Compound; Space group; Theory; Volume [Å³ per atom]; observed
BaPtIn3; I4mm; DFT-r2SCAN; 27; -
Sc9Ga3O2; P-3m1; DFT-r2SCAN; 18; -
Zr₅N₂; C2/c; DFT-r2SCAN; 17; -
Y₂Ni₃Ir; R3̄m; DFT-PBEsol; 15; -
hexagonal antiperovskite LiBa₃N; -; DFT-r2SCAN; 41; -
RbBiSiS₄; P2₁/c; r2SCAN+rVV10; 26; volume 26.63 Å³/atom (153 K, diffraction)
pyroxene NaGe₂VO₆; -; DFT-r2SCAN; 12; volume 11.60 Å³/atom (diffraction)
Mg₂TeO₅; C2/c; DFT-HSE06; 11; -
PaPd₉In₂; P4/mmm; DFT-r2SCAN; 17; -
Er₃Ni₆Sn₅; Immm; DFT-r2SCAN; 18; -
TcRu; P6̄m2; DFT-r2SCAN; 14; -
Sr₃Nb₂O₇; I4/mmm; DFT-r2SCAN; 14; -
ThSc₂; R3̄m; DFT-r2SCAN; 27; -
aluminum niobate (AlNbO₄); P2/c; DFT-HSE06; 10; -
famatinite Cu₃SbS₄; I4̄2m; DFT-r2SCAN; 19; volume 19.49 Å³/atom (diffraction)
Mg₂AsN₃; Cmc2₁; r2SCAN+rVV10; 12; -
zinc silicate (Zn₂SiO₄); I4̄2d; r2SCANh; 11; Zn2SiO4 (R-3): volume 12.46 Å³/atom (diffraction)
Ga3S; R-3m; r2SCAN+rVV10; 18; -
SrCaSi; Pnma; DFT-HSE06; 30; volume 30.63 Å³/atom (diffraction)
cubic K₂Sn₂O₃; -; HSEsol; 20; K2Sn2O3 (R-3m): volume 21.28 Å³/atom (diffraction)
Bi₆GaO₁₂; R3̄; DFT-r2SCAN; 14; -
CaBiO₃; P2₁/c; r2SCAN+rVV10; 14; -
AcPd₂Ge₂; C2/c; DFT-r2SCAN; 21; -
natroxalate (sodium oxalate); -; r2SCAN+rVV10; 11; volume 11.71 Å³/atom (140 K, diffraction)